[r2SCAN+rVV10] WNbS2Se2 (P3m1, No. 156), As at the Se position (site 3 of 4), 1 in 16: lattice parameter a = 3.305 Å, c lattice constant = 25.49 Å, doped-site bond distance d_avg, averaged over the 3 nearest neighbours = 2.592 Å, ΔV/V (per-atom volumes) = -0.058 %
[DFT-HSE06] Ga4Ir5Nb(110) surface (P4/mmm, No. 123), 6.2 Å film: calculated band gap = 0.0 eV
[HISS] Ba2BiNbO6 (C2/m), (010) surface, 9.0 Å film: calculated lowest direct band-gap energy E_dir = 1.968 eV; vs expt.: Ba2BiNbO6 (double perovskite, R-3): smallest direct gap 3.24 eV (film, UV-vis transmission and reflection)
[HISS] theta-MnN, vanadium at the Mn position, 1 in 16: DOS near EF (about ±0.4 eV) = 0.168 states/eV per atom, near-EF spin polarization = 18.07 %, maximum local spin moment = 3.966 Bohr magnetons